r²SCAN run on orthorhombic Zn₅Rh₈B₄ (Cmmm, No. 65) finished: elastic shear modulus = 86.5 GPa, elastic modulus (E) = 229 GPa, Poisson's ratio ν = 0.32, crystallographic density Dx = 9.78 g cm⁻³, hydrostatic bulk modulus = 216 GPa, universal elastic anisotropy index = 0.28
r²SCAN run on orthorhombic lanthanum monosilicide (LaSi) (Cmcm, No. 63) finished: elastic shear modulus = 44.9 GPa, elastic modulus (E) = 110 GPa, Poisson's ratio ν = 0.22, crystallographic density Dx = 5.37 g cm⁻³, hydrostatic bulk modulus = 64.1 GPa, universal elastic anisotropy index = 0.43; vs experiment: LaSi (Pnma): density = 5.43 g/cm³ (X-ray)
r²SCAN run on calcite-type cadmium carbonate finished: elastic shear modulus = 36.0 GPa, elastic modulus (E) = 97.0 GPa, Poisson's ratio ν = 0.35, crystallographic density Dx = 4.98 g cm⁻³, hydrostatic bulk modulus = 99.8 GPa, universal elastic anisotropy index = 1.1; vs experiment: density = 5.03 g/cm³ (otavite), bulk modulus = 98 GPa (powder, 295 K, X-ray P-V data to 7.3 GPa)
r²SCAN run on tetragonal Al₂ZnTi₅ (I4/mmm, No. 139) finished: elastic shear modulus = 56.9 GPa, elastic modulus (E) = 141 GPa, Poisson's ratio ν = 0.24, crystallographic density Dx = 4.63 g cm⁻³, hydrostatic bulk modulus = 87.3 GPa, universal elastic anisotropy index = 2.7